## orthorhombic barium titanate, +3% uniaxial strain along [010], other dimensions held
rigid-ion Morse (force field) results
remark: doubtful; without LO-TO splitting
highest Γ-point phonon frequency: 634 cm^-1
experiment: unstrained BaTiO3 (Amm2): highest zone-centre phonon = 532 cm⁻¹ (Raman scattering)

## TaHf2C3 (space group Immm)
PET-OMat-S (machine-learned potential) results
K0: 257 GPa

## HfSiC2 (space group No. 186), +1% biaxial strain in the (10-10) plane
r2SCAN meta-GGA results
energy relative to the unstrained structure: 2.668 meV/atom
average in-plane stress (σxx + σyy)/2 (tensile > 0): 3.241 GPa

## Lu4Ti3O12 (space group No. 148)
DFT (PBEsol) results
atomic volume: 11.0 Å³ per atom

## ordered PbS0.125Te0.875 (space group No. 47)
PET-OMAD-S (machine-learned potential) results
min. optical phonon freq. at Γ (imag. as negative): -30.96 cm^-1

## SrCaTi2O6 (space group I-42m)
SevenNet-l3i5 (machine-learned potential) results
E_form: -3.13 eV/atom

## NbVO4 (space group No. 65)
DFT (PBEsol) results
remark: not the ground state
atomic volume: 10.7 Å³ per atom

## SrMg3Ni2O6 (space group Cm)
PBE+U results
magnetic moment per atom: 0.00 μB per atom

## RbBiO3 (space group No. 221), -0.8% uniaxial strain along [110]
DFT (PBEsol) results
density: 7.365 g cm⁻³
mean distance to the closest neighbouring atom: 2.301 Å
distance from bismuth to the closest atom in its first coordination shell: 2.127 Å
longest Bi–neighbour distance in the first coordination sphere: 2.133 Å
⟨ε⊥⟩: 0.195 %

## MoPtS4 (space group P-6m2)
PBE+D3(BJ) results
density of states within about 0.2 eV of the Fermi energy: 0.537 states/eV per atom

## NaAgClBr (space group R3m)
PET-MAD-S 1.6 (machine-learned potential) results
E_form: -1.30 eV/atom

## Ba2SbI (space group No. 156)
DFT (PBEsol) results
min. optical phonon freq. at Γ (imag. as negative): 44.29 cm^-1